Simulation summary

zinc-blende SnGe, uniaxial strain ∥ [111]: -0.5% | GFN1-xTB (tight binding) | E<sub>strain</sub> 0.138 meV per atom | stress along the uniaxial loading direction (positive for tension) -0.333 GPa
beta-BiI, initial structure: C2/m, variant 1 | PBE+D3(BJ) | lattice parameter along the a axis 14.56 Å | unit cell dimension b 4.373 Å | lattice parameter c 10.48 Å | ρ<sub>calc</sub> 7.072 g/cm3 | nearest-neighbor distance averaged over all atoms 3.088 Å | angle between the a and c axes of the conventional cell 109.0 °; vs measured: a = 14.353, b = 4.423, c = 10.476 Å (beta, monoclinic base-centred, single crystal, 296 K, single-crystal X-ray diffraction, on the paper's own axes)
Ge1 S3 Se1 Sn1 (P1, triclinic), (001) in-plane biaxial strain of +1.5% | rSCAN | volume per atom 27.8 Å³ per atom
Ag2 Ta1 (I4/mmm, tetragonal), at 9 GPa | optB88-vdW | volume per atom 16.6 Å³ per atom